First-principles data

When HgSi2O4Cl2 (P2_1/m) is calculated with HSE, the computed band gap is 4.52 eV.
When IrSBr (P-3) is calculated with r2SCAN+rVV10, the energy of formation is -0.42 eV/atom.
When CoMn2F6 (P-1) is calculated with r2SCAN+U, the net moment is 0.22 μB/atom.
When Ni7Co2Ta (P4/nmm) (compare: mixture) is calculated with LDA against the same mixture relaxed again, the energy in LDA above the mixture of its competing phases is 33 meV per atom.
In the lab, Mg0.4Cd0.6Te (alloy, F-43m) shows a band gap of 2.35 eV (film, 5 K). We ran HSE on ordered Mg0.4Cd0.6Te (R3m) and found that its computed band gap is 1.99 eV.
We ran r²SCAN on ScLi3Cl6 (C2/m) and found that its energy of formation is -2.21 eV/atom.
When BePO3F (P2_1) is calculated with r2SCAN+rVV10, the energy of formation is -2.77 eV/atom.
We ran HSE on ZrNaAsSe (R3m) and found that its computed band gap is 0.84 eV.